| crystal | symmetry | system | method | remark | result | experiment |
|---|---|---|---|---|---|---|
| HfZrSi2O8 | Pmmm | - | PBE | - | theoretical density 5.842 g/cm³; nearest-neighbor distance averaged over all atoms 1.910 Å; unit-cell parameter a 2.983 Å; lattice parameter b 6.507 Å; lattice parameter c 6.646 Å; average nearest-neighbor distance at the 6-coordinate Si site 1.920 Å | - |
| Li2NbBiO6 | R3 | - | HSE06@PBE | - | theoretical smallest valence-to-conduction band gap at the same k-point 3.026 eV | - |
| orthorhombic tungsten titanium vanadium oxide WTi2VO8 | No. 35 | - | PBEsol | - | formation energy per atom -2.69 eV per atom | - |
| spinel CdCr2O4 | Fd-3m | spins ferromagnetic | PBE+U | - | total magnetic moment per atom 0.86 Bohr magnetons per atom | - |
| hexagonal Gd2O3 | No. 164 | -3% uniaxial strain along [1-100] | r2SCAN | - | volume 14.2 A^3/atom | unstrained Gd2O3 (Ia-3): volume 15.70 Å³/atom (diffraction) |
| LiLaBi2 | P4/nmm | -0.75% uniaxial strain along [110] | PBEsol | doubtful | density of electronic states g(E) within roughly 0.2 eV on either side of the Fermi level 0.305 states/eV per atom; strain energy per atom 0.189 meV/atom | - |
| trigonal hafnium titanium niobium nitride HfTiNbN3 | No. 164 | +1.5% uniaxial strain along [0001] | r2SCAN | - | mean lateral strain ε_lat -0.507 % | - |
| monoclinic niobium molybdenum nitride NbMo3N4 | No. 10 | - | PBEsol | - | density of electronic states g(E) within roughly 0.2 eV on either side of the Fermi level 0.475 states/eV per atom | - |
| tetragonal yttrium scandium indium nitride YScInN3 | No. 107 | +4.5% biaxial strain in the (110) plane | PBE | - | volume 14.0 A^3/atom | - |
| α-MgCl2 | - | - | PBE+D3(BJ) | - | unit-cell parameter a 3.617 Å; lattice parameter c 17.57 Å; theoretical density 2.382 g/cm³; nearest-neighbor distance averaged over all atoms 2.501 Å | a = 3.635, c = 17.608 Å (295 K, synchrotron powder X-ray diffraction), density 2.333 g/cm³ (hexagonal, calculated from X-ray cell) |
| orthorhombic MnSiN2 | No. 33 | -0.5% biaxial strain in the (010) plane | PET-OMat-S (machine-learned potential) | - | strain energy per atom 0.497 meV/atom; ⟨σ∥⟩ (tension positive) -1.397 GPa | - |
| FeTe | P63/mmc | - | WC | doubtful: it includes the strain energy of another functional's geometry | formation energy per atom 0.20 eV per atom | - |
| trigonal ordered Hg0.25Zn0.75S | No. 156 | -1.5% biaxial strain in the (0001) plane | PBE | doubtful | one-third of the trace of the high-frequency dielectric tensor 6.960; directionally averaged long-wavelength refractive index 2.638 | - |
| TaVO5 | Pm | on the lattice of TaNbO5 | PBEsol+U | - | average electron effective mass 0.70 mₑ | - |
| AlPS4 | I222 | +2.4% biaxial strain in the (001) plane, other dimensions held | MACE-MPA-0+D3(BJ) (machine-learned potential) | doubtful: it relaxed to a cell whose proportions differ from the given one's by over 8% | lowest optical phonon frequency at Γ (imaginary shown as negative) 55.20 cm^-1 | - |
| trigonal ordered CdSe0.75Te0.25 | No. 156 | +3% uniaxial strain along [0001] | LDA | - | lowest optical phonon frequency at Γ (imaginary shown as negative) 25.65 cm^-1 | - |